First-principles data

According to r2SCAN+rVV10, the cesium strontium arsenide CsSrAs (space group P-62m, hexagonal) has a density of 4.38 g/cm³, an energy above competing phases of 179 meV/atom and a cohesive energy of 2.77 eV/atom.

At the r2SCAN+rVV10 level, B2SO6 (space group C2, monoclinic) shows a calculated least direct gap of 7.08 eV.

At the r2SCAN meta-GGA level, LaPdIn4 (space group Cmcm) shows a formation energy of -0.64 eV per atom.

According to r2SCAN+rVV10, Pd2TeCl2 (space group C2/c, monoclinic) has a magnetic moment of 0.00 μB per atom.

According to r2SCAN meta-GGA, CsCl-type YbZn has a formation energy of -0.37 eV per atom.

According to r2SCAN meta-GGA, BaAl2F8 (space group I-42m) has a formation energy of -3.98 eV per atom.

At the GGA-PBE level, Th2Se (space group P63/mmc) shows a magnetic moment of 0.00 μB per atom.

At the r2SCAN+rVV10 level, CsSnF3 (cesium tin fluoride) (space group R3c, rhombohedral) shows a volume of 22.1 Å³ per atom. In experiments on CsSnF3 (P21/c), the volume is 22.72 Å³/atom (296 K, diffraction).

According to r2SCAN+U, Cu2NiSiO5 (space group C2/m) has a density-of-states mass of the electrons of 1.63 mₑ, an electrons' least distance to the next band, among the states near their edge of 0.40 eV, an electron mass in the lightest direction of 2.14 mₑ, an electron mass in the heaviest direction of 2.52 mₑ, an electrons' distance to the next band at their edge of 0.61 eV and a density-of-states mass of the holes of 1.70 mₑ.

At the r2SCAN+D4 level, the zirconium selenide Zr2Se (space group P63/mmc, hexagonal) shows a width of the hyperbolic range of photon energy of 0.00 eV, a chroma C* of 6, a lightness L* of 75, a redness a* of -2, a yellowness b* of 6 and a least plasma energy over polarisations of 1.56 eV.

According to r2SCAN meta-GGA, the niobium iridium boride NbIr2B2 (space group Cc, monoclinic) has a calculated band gap of 0.00 eV.

At the HSE06 hybrid DFT level, Ga4Se3S (space group R3m, rhombohedral) shows a calculated band gap of 1.83 eV.

At the r2SCAN meta-GGA level, the niobium molybdenum boride NbMoB2 (space group Amm2, orthorhombic) shows a magnetic moment of 0.00 μB per atom.

At the r2SCAN+rVV10 level, KLiBe2F6 (space group I4) shows a magnetic moment of 0.00 μB per atom.

According to Boltzmann equation in r2SCAN, the sodium zinc indium telluride NaZn2InTe4 (space group Pmn21, orthorhombic) (temperature: 300) has a mean lattice thermal conductivity in r2SCAN at 300 K of 1.72 W/(m K), a lattice thermal conductivity in its worst direction at 300 K by the Boltzmann equation in r2SCAN of 1.52 W/(m K), a ratio of the best direction's lattice thermal conductivity to the worst's at 300 K by the Boltzmann equation in r2SCAN of 1.22, a mean width of the phonons, as a share of their frequency, at 300 K by the Boltzmann equation in r2SCAN of 1.9 % and a share of the lattice thermal conductivity that is tunnelling between modes at 300 K by the Boltzmann equation in r2SCAN of 6 %.

At the r2SCAN+rVV10 level, the yttrium zinc silicide YZnSi (space group P63/mmc, hexagonal) shows a share of sunlight that a flat surface absorbs of 53 %, a plasmonic quality −ε1/ε2 at 633 nm of 0.00, a reflectance at 633 nm of 48 %, a transmittance of daylight through a film 10 nm thick of 26 % and a contrast of the reflectance between polarisations at 633 nm of 13 points.